At the DFT-LDA level, a Te substitutional on S (Te_S) (site 4 of 6) in ordered SnS1.5Se0.5 in P3m1, no. 156 (1 out of 18) (remark: doubtful: it includes the strain energy of another functional's geometry) shows a substitution energy E_sub of 0.81 eV.
According to SevenNet-0 (machine-learned potential), Sn2Ga3NiY3 in P-62m, no. 189 has a heat of formation of -0.64 eV per atom.
At the PET-OMat-S (machine-learned potential) level, a neutral vacant P site (Va_P) (site 2 of 4) in Al3Ga3P4As2 in Cm, no. 8 (36-site supercell, all Δμ = 0 relative to the elemental phases) shows a defect formation energy of 3.68 eV.
According to r²SCAN, a Gd substitutional on Ag (Gd_Ag) in AlAgTe2 in I-42d, no. 122 (1 out of 10) has a calculated maximum gap around the Fermi energy of 1.596 eV and a calculated highest occupied to lowest unoccupied eigenvalue gap of 0.000 eV. In the lab, undoped AlAgTe2 (I-42d) shows a band gap of 2.27 eV (300 K, room-temperature measurement quoted from Tell et al.).
At the r²SCAN level, the (010) face of Sn4Au2PdCo in C2/m, no. 12 (10.3 Å thick layer) shows an average DOS within approximately ±0.2 eV of the Fermi level of 0.595 states/eV per atom.
At the r2SCAN+rVV10 level, a neutral vacant Sn site (Va_Sn) (site 2 of 2) in Sn2Pb2MgSe5 in Imm2, no. 44 (30-site supercell, all Δμ = 0 relative to the elemental phases) shows a defect formation energy of 0.86 eV.
At the r²SCAN level, a neutral vacant Ca site (Va_Ca) in AlCuCa in I4/mmm, no. 139 (30-site supercell, all Δμ = 0 relative to the elemental phases) shows a defect formation energy of 2.72 eV.
At the PBEsol+SOC level, ZnNi8Co2 in C2/m, no. 12 shows a magnetic moment of 0.68 μB per atom.
According to PET-OMat-S (machine-learned potential), K2Na2Zn3CdBi2Sb2 in Cm has a B0 of 22 GPa.
At the HSE12s level, a sheet of CdGeBr4 in C2/m, no. 12 (layer count 2) shows an electron affinity (EA) of 3.54 eV.
At the r²SCAN level, Ni substituting for Cu in BaCu2Al3 in Cmcm (1 in 8) shows an average DOS within approximately ±0.4 eV of the Fermi level of 0.294 states/eV per atom.
According to r²SCAN, Ge substituting for C (site 2 of 3) in Nb2Ti3C5 in R-3m (1 in 20) has a unit-cell parameter a of 3.139 Å, a unit-cell parameter c of 38.37 Å, an average bond length at the dopant site (6 nearest neighbors) of 2.391 Å and a volume change per atom of 2.946 %.
At the DFT-LDA level, Cu4YMg in F-43m, no. 216 shows an average DOS within approximately ±0.4 eV of the Fermi level of 0.457 states/eV per atom.
According to r²SCAN, a Bi substitutional on Te (Bi_Te) (site 1 of 2) in ordered LiInS0.5Te1.5 in C2, no. 5 (1 out of 12) has a calculated maximum gap around the Fermi energy of 0.804 eV and a calculated highest occupied to lowest unoccupied eigenvalue gap of 0.804 eV.
At the DFT-LDA level, Sb substituting for Sn (site 1 of 2) in Pd12AgSn3 in P4/mmm (1 in 6) shows an average DOS within approximately ±0.4 eV of the Fermi level of 0.702 states/eV per atom.
At the r²SCAN level, the (010) face of Al5Cu4Co in C2/m, no. 12 (6.0 Å thick layer) shows an E_surf of 1.62 J/m².
At the r²SCAN level, BiPd5Se in P4/mmm, no. 123 shows a unit-cell parameter a of 4.182 Å and a unit-cell parameter c of 7.011 Å.
At the PBEsol+DMFT level, RhNi3Co4Ru4 in Fmm2, no. 42 shows a max. long-lived d moment (PM state) of 0.887 Bohr magnetons, a maximum instantaneous local moment of a d shell of 1.666 Bohr magnetons and a quasiparticle mass renormalisation of 1.921.
At the BEEF-vdW level, PtTa4 in I4/m, no. 87 shows an average DOS within approximately ±0.4 eV of the Fermi level of 0.771 states/eV per atom.
According to r²SCAN, FeCu2Pt2Pd4 in Imm2 has a mean nearest-neighbour (NN) distance of copper for a coordination number of 12 of 2.702 Å.
At the PET-OMat-S (machine-learned potential) level, a neutral Cu vacancy in CuInSn in R-3m (24-atom cell, from the pure elements) shows a defect formation energy of 0.28 eV.
At the r²SCAN level, Ti3NbNiCu3 in Pmm2 shows a heat of formation of -0.14 eV per atom.
According to PBEsol+SOC, IrRu4 in P-6m2, no. 187 has an average DOS within approximately ±0.4 eV of the Fermi level of 0.843 states/eV per atom.
At the GGA-PBEsol level, Bi2In3Sr2 in C2/m, no. 12 shows an average DOS within approximately ±0.2 eV of the Fermi level of 0.486 states/eV per atom, a shear modulus (VRH average) of 6.39 GPa, an isotropic Young's modulus in the Voigt–Reuss–Hill (VRH) scheme of 18.09 GPa, a Poisson's ratio (Voigt–Reuss–Hill average) of 0.416, a polycrystalline longitudinal elastic wave velocity vl of 2.494 km/s and a speed of sound (shear waves, polycrystal) of 0.945 km/s.